Q: What does DFT (LDA) give for Li2SrGa2 (I4/mmm) (+3% biaxial strain in the (001) plane)?
A: The density of states within about 0.2 eV of the Fermi level is 0.324 states/eV per atom.

Q: What does DFT-PBE give for WNbO₄ (I4̄m2) (+1.5% [100] uniaxial strain)?
A: The density of states within about 0.2 eV of the Fermi level is 0.229 states/eV per atom.

Q: What does PET-OMAD-S (machine-learned potential) give for SnSiO4 (P21/c) (+2.4% biaxial strain in the (001) plane)?
A: The energy relative to the unstrained cell is 12.52 meV/atom and the mean in-plane stress, positive in tension is 8.131 GPa.

Task: estimate the DFT (LDA) result for SnLiSr (P6₃/mmc) (+1.5% biaxial strain parallel to (0001)) (remark: doubtful).
Answer: density of states within about 0.4 eV of the Fermi level 0.210 states/eV per atom

Task: estimate the revPBE result for AuB₃Sb₃ (Pm) (remark: doubtful: it includes the strain energy of another functional's geometry).
Answer: formation energy 0.57 eV/atom

Task: estimate the MACE-MPA-0 (machine-learned potential) result for WZ gallium monoarsenide.
Answer: shear modulus (Hill average) 31.75 GPa, Young's modulus (Hill average) 82.06 GPa, elastic constant C11 110.7 GPa, elastic constant C12 50.29 GPa, elastic constant C13 32.55 GPa and elastic constant C33 140.6 GPa
In the lab, GaAs (F-43m) shows a shear modulus of 48.7 GPa and a Young's modulus of 117 GPa.

Task: estimate the rigid-ion Morse (force field) result for ordered Mg₀.₅Zn₀.₅O (Pmn2₁) (+0.5% biaxial strain parallel to (001)).
Answer: energy relative to the unstrained cell 0.118 meV/atom and mean in-plane stress, positive in tension 0.327 GPa

Q: What does DFT-PBEsol give for ordered Ge₀.₂₅Si₀.₇₅ (Cm)?
A: The hole mass (harmonic mean over directions) is 0.174 m_e.

Task: estimate the DFT-r2SCAN result for AlCu₂Hf (P4mm) (remark: without LO-TO splitting).
Answer: highest zone-center phonon 296 cm-1

Q: What does DFT-r2SCAN give for Hf5NbN6 (P-3m1) (-1% biaxial strain in the (0001) plane)?
A: The lattice constant a is 3.149 Å, the lattice constant c is 15.70 Å, the density is 13.17 g/cm³, the mean distance to the nearest neighbour is 2.229 Å, the shortest distance from N to its first shell of neighbours is 2.194 Å and the longest distance from N to its first shell of neighbours is 2.258 Å.

Task: estimate the MACE-MPA-0 (machine-learned potential) result for cesium tetrafluoromanganate(II) (I4/mmm) (external pressure of 2 GPa).
Answer: volume 20.0 Å³/atom

Task: estimate the GW (G0W0 from PBE) result for rutile germanium(IV) oxide.
Answer: calculated band gap 3.06 eV
Experiment gives it a band gap of 4.6 eV (rutile, single crystal, spectroscopic ellipsometry).

Task: estimate the WC result for rubidium trifluorocadmate (Pm3̄m) (-2.25% biaxial strain in (110), no Poisson relaxation).
Answer: energy relative to the unstrained cell 8.531 meV/atom and mean in-plane stress, positive in tension -3.668 GPa

Task: estimate the MACE-MPA-0 (machine-learned potential) result for LaSO (Cmce) (-0.75% [100] uniaxial strain).
Answer: volume 19.6 Å³/atom
In the lab, unstrained LaSO (Cmce) shows a volume of 19.43 Å³/atom (diffraction).

Task: estimate the LAK result for C11b CuHf₂.
Answer: formation energy -0.13 eV/atom

Task: estimate the DFT-PBEsol result for Sn₃C₅ (P4̄3m) (remark: without LO-TO splitting).
Answer: highest zone-center phonon 682 cm-1